Within optB88-vdW, Al2MnCu(110) surface (P4/mmm) (t_film = 4.0 Å) (remark: doubtful: it includes the strain energy of another functional's geometry) is found to have a surface energy γ of 1.67 J/m^2.
Within PBE, CdZn2O3 (Cm) is found to have an E_form of -1.27 eV per atom.
Within PBE, TaNbN2 (Pmm2) is found to have an average volume per atom of 10.9 A^3/atom.
A 2D form of Ga2SeS (R3m) (1 monolayer) was studied in PBE0@PBE, where its computed band gap Eg equals 3.83 eV.
Within PBEsol, Ag2CuAl(100) surface (I-4m2) (t_film = 3.8 Å) is found to have a computed band gap Eg of 0.00 eV.
Within LDA, Cd5Sn (R32) is found to have an electronic DOS in a window of about ±0.4 eV centered on the Fermi energy of 0.371 states/eV per atom.
KSbS2 (C2/c) was studied in MACE-MPA-0 (machine-learned potential), where its average volume per atom equals 31.4 A^3/atom.
Within LDA, a 2D form of ZnCd3Se4 (I-42m) (2L) is found to have a hole conductivity effective mass (directional harmonic mean) of 0.527 m_0.
Within MACE-MPA-0 (machine-learned potential), a C_i^{×} center in GeSi4C (P3m1) (pure-element reservoirs, 24-atom supercell) is found to have an energy of formation of 1.51 eV.
Ti2SiGe (P-6m2) was studied in PBEsol (remark: doubtful), where its electronic DOS in a window of about ±0.2 eV centered on the Fermi energy equals 0.450 states/eV per atom.
Within MACE-MPA-0 (machine-learned potential), a Cd_In center in bcc In (on 1 of 32 sublattice sites) is found to have a substitution energy E_sub of 0.09 eV.
A neutral Se vacancy in cubic Na3SbSe4 (I-43m) (32-atom cell, from the pure elements) was studied in PBEsol, where its energy of formation equals 0.43 eV.
Within LDA, the (110) surface of L10 NiCu (P4/mmm) (7.0 Å film) (remark: doubtful: it includes the strain energy of another functional's geometry) is found to have a surface energy γ of 2.49 J/m^2.
A 2D form of VHfS4 (P2/m) (2L) was studied in LDA, where its net spin moment equals 0.07 Bohr magnetons per atom.
Within PBE+D3(BJ), an As_Te center in Ga2TeSe (R3m) ((0001) biaxial strain ε∥ = -1% (ordered-cell indexing), 1 of 7 sublattice sites) is found to have a substitution energy E_sub of 0.76 eV.
Within PBE, AlIr(11-20) surface (R-3m) (t_film = 4.2 Å) (remark: doubtful: it includes the strain energy of another functional's geometry) is found to have a surface energy γ of 2.11 J/m^2.
Within PBEsol, a B_i^{×} center in WGe2 (I4/mmm) (27-atom supercell) is found to have a maximum displacement of a host atom from its unrelaxed position of 0.250 Å.
Within r2SCAN, AuInSn2(110) surface (P4/mmm) (t_film = 7.3 Å) (remark: doubtful) is found to have an electronic DOS in a window of about ±0.2 eV centered on the Fermi energy of 0.475 states/eV per atom.
Within PW91, Ta3Cu(111) surface (Pm-3m) (t_film = 9.3 Å) is found to have a computed band gap Eg of 0.00 eV.
Within HSE06@PBE, GaAl2As3(11-20) surface (P3m1) (t_film = 8.0 Å) is found to have a computed band gap Eg of 1.71 eV.
Within HSE06, Al4TeSeS2 (P3m1) is found to have a computed maximum gap around the Fermi energy of 0.946 eV and a computed gap between the highest occupied and lowest unoccupied levels of 0.946 eV.
A 2D form of SnBiSbTe4 (R-3m) (1 monolayer) was studied in rVV10 (remark: doubtful), where its electron affinity χ equals 4.48 eV.
Within r2SCAN, a 2D form of NiGaS2BrCl (remark: doubtful) is found to have a spin polarization near the Fermi level of 33.94 %.
Cd2Zn2S3Te (P3m1) was studied in Stillinger-Weber (force field), where its C44 equals 28.81 GPa, its νH equals 0.314, its longitudinal sound speed in the polycrystalline material equals 5.073 km/s, its transverse wave speed cT in a polycrystalline solid equals 2.640 km/s and its elastic Debye temperature θD equals 304.0 K.
Within PBE, rock-salt AgCl(110) surface (t_film = 21.2 Å) (remark: doubtful: it includes the strain energy of another functional's geometry) is found to have a surface energy γ of 0.23 J/m^2.
Within LDA, alpha-cristobalite SiO2 (P41212) is found to have a computed lowest direct bandgap of 5.507 eV. As measured, SiO2 (P42/mnm) has an optical gap of 8.75 eV (single crystal, 290 K, optical absorption threshold).
Bi substituting for Te in wurtzite MgTe (P63mc) (under -0.5% of biaxial strain in the (0001) plane, 1 in 18) was studied in PBE, where its substitution energy E_sub equals 2.67 eV.
Within PBE, monoclinic Ga2O3 is found to have an E_form of -1.84 eV per atom. Experiment gives it a formation enthalpy of -256 kcal/mol.
Within PBE, PtNiGe2(010) surface (P21/m) (t_film = 5.4 Å) is found to have a WF of 4.60 eV.
A neutral S vacancy (next to 3 W) in WVS4 (P-6m2) (24-atom cell, from the pure elements) was studied in LDA (remark: doubtful: it includes the strain energy of another functional's geometry), where its energy of formation equals 4.03 eV.
Within optB88-vdW, Ga substituting for Ge in CaHgGeSe3 (P-6) (1 in 6) (remark: doubtful: it includes the strain energy of another functional's geometry) is found to have a substitution energy E_sub of -0.87 eV.
Within r2SCAN+rVV10, a 2D form of brucite-type H2NiO2 (2L) is found to have an electron affinity χ of 0.92 eV.